Calculated properties

At the r2SCAN level, YSn3 (space group I4/mmm) shows a 450 nm reflectance of 70 %, a 550 nm reflectance of 71 %, a 633 nm reflectance of 73 % and a 650 nm reflectance of 73 %.
At the r2SCAN level, V2NiPt6 (space group Fmmm) shows a vanadium site moment of 1.13 μ_B and a nickel site moment of 0.39 μ_B.
According to HSE06, Sr2CoWO6 (space group P-1) has a theoretical band gap of 3.2 eV.
According to r2SCAN, Zr4TcZn3 (space group P4/mmm) has an E_form of -0.4 eV atom⁻¹.
According to r2SCAN, Sc2MgIn3 (space group Cmmm) has an interband ε2 averaged over 800–2500 nm of 37.
According to r²SCAN+rVV10 shifted to the HSE06 gap, KNa2PuI6 (space group R3) has a RI (long-wavelength limit) of 1.81, an ion-clamped dielectric constant of 3.27, an index of refraction n for 589 nm light of 1.85, a long-wavelength birefringence of 0.008, a Δn at 589 nm of 0.009 and an Abbe number Vd of 27.
According to r²SCAN+rVV10, AgPSe2 (space group P212121) has an elastic stiffness constant C11 of 17.1 GPa, an elastic stiffness constant C12 of 4.1 GPa, an elastic stiffness constant C13 of 1.5 GPa, an elastic stiffness constant C22 of 7.0 GPa, an elastic stiffness constant C23 of 8.1 GPa and an elastic stiffness constant C33 of 25.4 GPa.
According to r2SCAN, Ti5CoPd4 (space group Pmm2) has a theoretical band gap of 0.0 eV.
At the r2SCAN level, Sc3Ni2Al (space group Fd-3m) shows a 450 nm reflectance of 51 %, a 550 nm reflectance of 55 %, a 633 nm reflectance of 59 % and a 650 nm reflectance of 60 %.
According to r²SCAN+U, SrMnCr2O8 (space group P-3m1) has a mean atoms-in-molecules (AIM) basin volume for Sr of 17.2 Å3, a mean atoms-in-molecules (AIM) basin volume for Mn of 9.5 Å3, a mean atoms-in-molecules (AIM) basin volume for Cr of 7.2 Å3 and a mean atoms-in-molecules (AIM) basin volume for O of 16.5 Å3.
At the r2SCAN level, Pd2InAl (space group P4/mmm) shows a mean atoms-in-molecules (AIM) basin volume for Pd of 20.1 Å3, a mean atoms-in-molecules (AIM) basin volume for In of 16.9 Å3 and a mean atoms-in-molecules (AIM) basin volume for Al of 6.3 Å3.
At the r²SCAN shifted to the HSE06 gap level, scheelite-type PrAsO4 shows a RI (long-wavelength limit) of 1.87, an ion-clamped dielectric constant of 3.50, an index of refraction n for 589 nm light of 1.89, a long-wavelength birefringence of 0.017, a Δn at 589 nm of 0.018 and an Abbe number Vd of 53.
According to r2SCAN, CrRh3 (space group P63/mmc) has a number of 3d electrons per chromium atom in filled states of 4.9, a mean energy of the filled chromium 3d states measured from the Fermi level of -2.37 eV, a number of 4d electrons per rhodium atom in filled states of 8.2 and a mean energy of the filled rhodium 4d states measured from the Fermi level of -3.18 eV.
According to r2SCAN, Sc2PtCu2 (space group Immm) has a compression modulus of 122 GPa.
According to r²SCAN+SOC, Rb2NiCo2S4 (space group Fmmm) has a MAE per unit volume of 0.075 MJ/m³ and a MAE of 0.047 meV per magnetic atom.
According to r²SCAN+rVV10, Ba3Bi2 (space group P-3m1) has a band gap pressure coefficient of -96.7 meV/GPa, a theoretical band gap volume deformation potential of 2.53 eV and a bulk modulus of 26.2 GPa.
At the r2SCAN level, Na3Gd2(BO3)3 (space group Amm2) shows a conduction-band effective mass of 1.50 m_e.
According to r²SCAN+U+rVV10, MnPaCl6 (space group P-31m) has an effective density of states for holes at T = 300 K of 5.7e+20 per cm³, a splitting between the top valence band and the next same-spin band of 2.68 eV and an energy separation between the spin-up and spin-down valence-band maxima of 2.18 eV.
At the r2SCAN level, Zr5Mn4Pt (space group P4/mmm) shows a plasma frequency of 3.69 eV, a Fermi velocity vF (rms) of 2.95 ×10⁵ m/s, a product of resistivity and mean free path of 11.6 ×10⁻¹⁶ Ω m², a minimum unscreened plasma frequency of 1.47 eV, a maximum Drude plasma frequency of 4.40 eV and a resistivity–mean free path product along the best axis of 8.25 ×10⁻¹⁶ Ω m².
According to r2SCAN, Ca2Cu5Ga5 (space group Pmmm) has a real part of the dielectric function at 633 nm of -6.1 and an ε″(633 nm) of 17.
At the r2SCAN level, Ti2S (space group Pnma) shows a 450 nm reflectance of 54 %, a 550 nm reflectance of 56 %, a 633 nm reflectance of 58 % and a 650 nm reflectance of 59 %.
According to r2SCAN, CaAu2GaAl (space group P4/nmm) has a N_3d(EF) of Ca in states/(eV·Ca atom) of 0.41, a N_5d(EF) of Au in states/(eV·Au atom) of 0.091, a N_4s(EF) of Ga in states/(eV·Ga atom) of 0.047, a N_4p(EF) of Ga in states/(eV·Ga atom) of 0.43 and a N_3p(EF) of Al in states/(eV·Al atom) of 0.54.
At the r2SCAN level, LaSc2Cu4Al (space group R-3m) shows a N_5d(EF) of La in states/(eV·La atom) of 1.58, a N_4f(EF) of La in states/(eV·La atom) of 0.075, a N_3d(EF) of Sc in states/(eV·Sc atom) of 0.64, a N_3d(EF) of Cu in states/(eV·Cu atom) of 0.098 and a N_3p(EF) of Al in states/(eV·Al atom) of 0.50.
According to r²SCAN+rVV10, SrTeS2 (space group C2/c) (remark: elastically unstable) has a ρ of 4.13 g/cm³.
At the r²SCAN+SOC level, Ba3CaRe2N6 (space group P-3m1) shows a valence-band spin splitting of 0.00 meV, a coefficient α of the SOC-induced valence-band spin splitting of 0.00 eV Å, a conduction-band spin splitting of 0.00 meV and a spin-splitting coefficient αCB of 0.00 eV Å.
According to r2SCAN, green phase BaGd2CuO5 has an atomic volume of 14 Å3/atom. As measured, BaGd2CuO5 (Pnma) has a volume of 14.16 Å³/atom (diffraction).
According to r²SCAN+rVV10 shifted to the HSE06 gap, CsAlP2Se3S4 (space group C2) has a refractive index at 589 nm normal to the ab plane of 2.21, a refractive index for 589 nm light polarised parallel to the b-axis of 2.45 and an index of refraction for a-polarized light (589 nm) of 2.47.
According to r²SCAN+rVV10, C10H8Br2N2Pd (space group C2/c) has a hole effective mass along [001] of 2.1 m_e and an effective mass of holes normal to the (100) plane of 45 m_e.
At the r2SCAN level, TiPd3In2 (space group P4/mmm) shows a spectral width of the hyperbolic regime of 0.28 eV and an interband ε2 averaged over 800–2500 nm of 34.
At the r²SCAN+SOC level, PbUO4 (space group Pbcm) shows a r2SCAN-calculated gap including spin-orbit effects of 1.38 eV.
At the r²SCAN+U level, Sc2VMoO6 (space group R3) shows a principal component of the electric field gradient at the vanadium site of 8.10 ×10²¹ V/m², a V-site field-gradient asymmetry parameter of 0.00, a V quadrupolar coupling constant CQ (absolute value) of 10.2 MHz, a highest nuclear quadrupole resonance frequency of vanadium of 2.18 MHz, a principal component of the electric field gradient at the molybdenum site of 0.38 ×10²¹ V/m² and a Mo-site field-gradient asymmetry parameter of 0.00.
According to r2SCAN, HfTi3Sb2 (space group I4mm) has a mean atoms-in-molecules (AIM) basin volume for Hf of 17.1 Å3, a mean atoms-in-molecules (AIM) basin volume for Ti of 13.4 Å3 and a mean atoms-in-molecules (AIM) basin volume for Sb of 29.9 Å3.